Simulation summary

ZrHf2O6 (C222), on the lattice of GeHf2O6 by MACE-MPA-0 (machine-learned potential) (remark: without LO-TO splitting) => top optical phonon 992 cm-1
HfNiSi (F-43m, cubic), under 4 GPa by PBE (remark: without LO-TO splitting) => top optical phonon 311 cm-1
ordered W0.5Mo0.5S2, nanosheet, -2% equibiaxial in-plane strain by PBE (remark: without LO-TO splitting) => top optical phonon 456 cm-1
GeSi5N8 (R-3m), +1.5% biaxial strain in the (0001) plane, other dimensions held by PBEsol (remark: without LO-TO splitting) => top optical phonon 887 cm-1
SnSe2, nanosheet, uniaxial strain of +1.2% in the sheet plane, transverse to the shortest primitive vector by PET-OMat-S (machine-learned potential) (remark: without LO-TO splitting) => top optical phonon 248 cm-1
rosiaite (PbSb2O6), +2.4% (10-10) biaxial strain by r2SCAN (remark: without LO-TO splitting) => top optical phonon 649 cm-1
ordered Hf0.5Ti0.5O2 (P-4m2, tetragonal), at the lattice parameters of HfZrO4 by r²SCAN+SOC (remark: without LO-TO splitting) => top optical phonon 632 cm-1
Ni5Cu3Al4 (P3m1, trigonal) by SevenNet-0 (machine-learned potential) (remark: without LO-TO splitting) => top optical phonon 295 cm-1
Au4InBi (R3, rhombohedral), +1.5% uniaxial strain parallel to [0001] by PBEsol (remark: without LO-TO splitting) => top optical phonon 183 cm-1
SiGe (Pmma), +1.8% shear strain between [010] and [100] by PBEsol (remark: without LO-TO splitting) => top optical phonon 480 cm-1; vs measured: Si0.5Ge0.5 (diamond-type random alloy, Fd-3m): highest zone-centre phonon = 490 cm⁻¹ (film, 300 K, Raman scattering)
La2O2Se (P-3m1), -3% biaxial strain in the (0001) plane by PBE (remark: without LO-TO splitting) => top optical phonon 375 cm-1
IrAl5Cu (P-6m2, hexagonal) by SevenNet-0 (machine-learned potential) (remark: without LO-TO splitting) => top optical phonon 516 cm-1
GeBiSbSe4 (I-4m2) by MACE-MPA-0 (machine-learned potential) (remark: without LO-TO splitting) => top optical phonon 138 cm-1
ZnSnO3 (R32, rhombohedral) by rigid-ion Morse (force field) (remark: without LO-TO splitting) => top optical phonon 771 cm-1
B3P2As (Imm2, orthorhombic) by PET-OMat-S+D3(BJ) (machine-learned potential) (remark: without LO-TO splitting) => top optical phonon 810 cm-1
wurtzite BN, (0001) in-plane biaxial strain of +2.4%, no out-of-plane cell relaxation by PBE+D4 (remark: without LO-TO splitting) => top optical phonon 1090 cm-1; vs measured: unstrained BN (hexagonal, AA' stacking, P63/mmc): highest zone-centre phonon = 1367 cm⁻¹ (infrared spectroscopy)
MgLaLuSe4 (I4mm, tetragonal) by MACE-MPA-0 (machine-learned potential) (remark: without LO-TO splitting) => top optical phonon 382 cm-1
trigonal Se (P3_221, trigonal), under 6 GPa by PBE+D3(BJ) (remark: without LO-TO splitting) => top optical phonon 203 cm-1; vs measured: Se (trigonal, P3121) at ambient pressure: highest zone-centre phonon = 29.5 meV (A1 mode, Raman)
hcp Ni by ADP (force field) (remark: without LO-TO splitting) => top optical phonon 325 cm-1
ZrNBr, nanosheet, -1% equibiaxial in-plane strain by LDA (remark: without LO-TO splitting) => top optical phonon 686 cm-1
HfSi7C8 (P3m1, trigonal) by PET-OMat-S (machine-learned potential) (remark: without LO-TO splitting) => top optical phonon 886 cm-1
InB2AlN4 (P-4m2, tetragonal) by MACE-MPA-0 (machine-learned potential) (remark: without LO-TO splitting) => top optical phonon 951 cm-1
PtCuAl (F-43m, cubic) by PET-OMat-S (machine-learned potential) (remark: without LO-TO splitting) => top optical phonon 254 cm-1
SiO2 (R32, rhombohedral) by PET-OMAD-S (machine-learned potential) (remark: without LO-TO splitting) => top optical phonon 1124 cm-1; vs measured: SiO2 (rutile (stishovite), P42/mnm): highest zone-centre phonon = 967 cm⁻¹ (Raman scattering)